DFT results

Task: estimate the PBE+D3(BJ) result for CsRbCl2 (space group P4/mmm).
Answer: calculated band-gap energy 4.90 eV

Q: What does HSE06@PBE give for Al2PSb (space group P3m1) (under uniaxial strain of -2% in the [11-20] direction)?
A: The calculated band-gap energy is 0.80 eV.

Q: What does r2SCANh give for Pb2HfTiO6 (space group Pmm2) ((001) in-plane biaxial strain of -1.6%) (remark: doubtful: the step to a band edge, which was taken from another method's bands, may not hold here)?
A: The calculated band-gap energy is 3.51 eV.

When CaTiO3 (Pnma) is measured, the band gap is 3.5 eV (powder).
Q: What does HSEsol give for cubic perovskite calcium titanate?
A: The calculated band-gap energy is 3.32 eV.

When unstrained BaPd2As2 (I4/mmm) is measured, the band gap is 0 eV (a metal, no gap).
Q: What does DFT-r2SCAN give for ThCr2Si2-type BaPd2As2 (same cell size and shape as BaNi2As2)?
A: The calculated band-gap energy is 0.00 eV.

In experiments on unstrained PbS (Fm-3m), the band gap is 0.41 eV (powder, diffuse reflectance).
Q: What does GW (G0W0@PBE) give for rock salt lead sulfide ((001) in-plane biaxial strain of -0.75%)?
A: The calculated band-gap energy is 0.76 eV.

Task: estimate the optB88-vdW result for NbWS2Se2 (space group P-6m2) (-1.5% uniaxial strain along [11-20]).
Answer: calculated band-gap energy 0.00 eV

Task: estimate the HSE06@PBE result for NaInSe2 (space group R-3m) (uniaxial strain ∥ [1-100]: +2.4%, transverse dimensions constant).
Answer: calculated band-gap energy 1.74 eV